Task: estimate the PET-OMat-S (machine-learned potential) result for B4Al3Sb4As3 (space group Imm2).
Answer: min. optical phonon freq. at Γ (imag. as negative) 38.62 1/cm

Q: What does HSE06 give for Zn5STe4 (space group I-4)?
A: The theoretical band gap E_g is 2.24 eV.

Q: What does vdW-DF2 give for Ag3Cl5 (space group C2/m) (ε = +3% along [010], all other strain components zero)?
A: The theoretical band gap E_g is 0.00 eV.

Q: What does r²SCAN-L give for InBiS2 (space group C2/m)?
A: The DOS within ~0.2 eV of E_F is 0.143 states/eV per atom.

Q: What does rVV10 give for Se (space group C2/m) (at 8 GPa) (remark: doubtful: the k-mesh, or the interpolation on it, may be too coarse)?
A: The cell volume per atom is 22.1 Å³/atom.
Experiment gives Se (P21/c) at ambient pressure a volume of 29.25 Å³/atom (150 K, diffraction).

Task: estimate the PBEsol result for Ga2AlBN4 (space group Pm).
Answer: min. optical phonon freq. at Γ (imag. as negative) -118.1 1/cm

Task: estimate the LDA result for CrFe2Si3 (space group Cmmm) (remark: doubtful: it relaxed to a cell whose proportions differ from the given one's by over 8%).
Answer: cell volume per atom 12.5 Å³/atom

Task: estimate the vdW-DF result for Hf2NbSe6 (space group C2/m).
Answer: DOS within ~0.2 eV of E_F 0.389 states/eV per atom

Q: What does PBEsol+D3 give for AsS (space group Fm-3m) (remark: doubtful: it includes the strain energy of another functional's geometry)?
A: The relative energy E_rel (reference: C2/c structure) is 189.5 meV atom⁻¹.

Q: What does AM05 give for CsKMg2BiSb (space group Aem2) (remark: doubtful: it includes the strain energy of another functional's geometry)?
A: The formation enthalpy is -0.57 eV atom⁻¹.

Q: What does mTASK give for ZrNbCAs (space group P-3m1) (+2.4% isotropic strain within the (10-10) plane)?
A: The DOS within ~0.4 eV of E_F is 0.338 states/eV per atom.

Q: What does r²SCAN+D3(BJ) give for MgSc2Te4 (space group R-3m)?
A: The cell volume per atom is 28.8 Å³/atom.

Task: estimate the HSE06+D3(BJ) result for WHfS4 (space group Cmm2).
Answer: DOS within ~0.2 eV of E_F 0.300 states/eV per atom

Task: estimate the r2SCAN result for Sc2SbTe (space group Pmmn).
Answer: formation enthalpy -1.29 eV atom⁻¹

Task: estimate the PET-MAD-S 1.6+D3(BJ) (machine-learned potential) result for Ga5Al2Sb7 (space group I-4m2) (-2.4% uniaxial strain along [001]).
Answer: total energy per atom referenced to zero strain 2.589 meV atom⁻¹ and σ (uniaxial, tension positive) -1.178 GPa

Q: What does HSE06 give for RbKNaAgF6 (space group F-43m) (on the lattice of RbKNaCuF6)?
A: The theoretical band gap E_g is 0.00 eV.

Q: What does PBEsol give for post-aragonite SrCO3?
A: The cell volume per atom is 11.5 Å³/atom.
Measurements on SrCO3 (Pnma) find a volume of 12.95 Å³/atom (diffraction).

Task: estimate the PBEsol result for MnFe4Co2Pd (space group I4/mmm) (remark: doubtful).
Answer: magnetocrystalline anisotropy per atom (positive favours an easy axis over an easy plane) 0.025 meV atom⁻¹ and magnetocrystalline anisotropy energy density (positive for an easy axis) 0.346 MJ/m³

Task: estimate the HSE06 result for SnGe3STeSe2 (space group Pm) (Pm-type order, 46% pairs of dissimilar atoms) (remark: doubtful: the cells may differ in a second way, such as a distortion that only some of them made, so their differences needn't come from the stated change).
Answer: theoretical band gap E_g 0.18 eV

Task: estimate the r2SCAN result for IrCu5 (space group R32) (-1.5% isotropic strain within the (10-10) plane).
Answer: DOS within ~0.2 eV of E_F 0.431 states/eV per atom, total energy per atom referenced to zero strain 4.344 meV atom⁻¹ and mean in-plane stress σ_∥ (positive = tensile) -3.743 GPa

Task: estimate the HSE06 result for Cd4SeSPo2 (space group Fmm2).
Answer: mass density 6.253 g cm⁻³ and avg. NN distance r_NN 2.682 angstrom

Task: estimate the BEEF-vdW result for Sc3Cd2In (space group P4/mmm).
Answer: cell volume per atom 22.6 Å³/atom

Q: What does r2SCAN give for Ca2SnSe4 (space group Cmmm)?
A: The theoretical minimum direct band gap is 0.746 eV.

Task: estimate the MACE-MPA-0 (machine-learned potential) result for RuNi6Ag3 (space group P3m1).
Answer: cell volume per atom 13.4 Å³/atom

Task: estimate the PBEsol result for zinc blende SnC (remark: doubtful).
Answer: one-third of the trace of the high-frequency dielectric tensor 10.32 and zero-frequency electronic refractive index (directional average) 3.212

Q: What does HISS give for La2PtNi3 (space group R-3m)?
A: The B_0 is 119 GPa.

Task: estimate the PET-OMat-S (machine-learned potential) result for MnCuSn (space group Pnma).
Answer: cell volume per atom 16.6 Å³/atom

Q: What does r2SCAN give for Y8Te3 (space group R-3m)?
A: The mass density is 5.089 g cm⁻³, the avg. NN distance r_NN is 3.255 angstrom, the a-axis length is 3.965 angstrom, the unit-cell parameter c is 78.66 angstrom and the avg. NN distance at the Te site (6 neighbors) is 3.061 angstrom.

Q: What does PET-MAD-S 1.6 (machine-learned potential) give for B4AlP3Sb2 (space group Imm2)?
A: The formation enthalpy is -0.03 eV atom⁻¹.

Task: estimate the WC result for SiPd2 (space group I4/mmm) ([100]–[001] shear strain: +2.25%).
Answer: DOS within ~0.2 eV of E_F 0.354 states/eV per atom, total energy per atom referenced to zero strain 1.609 meV atom⁻¹ and shearing stress 1.633 GPa

Task: estimate the PET-MAD-S 1.6 (machine-learned potential) result for SrCaMg4O6 (space group C2/m) (+0.5% biaxial strain in the (001) plane).
Answer: cell volume per atom 11.9 Å³/atom

Q: What does SevenNet-l3i5 (machine-learned potential) give for Mn5Pt (space group P-62m) (keeping the Mn5Ni lattice)?
A: The C44 is 61.58 GPa, the Poisson's ratio (Voigt–Reuss–Hill average) is 0.418, the longitudinal sound velocity v_l (polycrystalline) is 6.795 km s⁻¹, the transverse acoustic velocity v_T in polycrystalline form is 2.552 km s⁻¹ and the elastic-constant Debye temperature T_D is 387.6 K.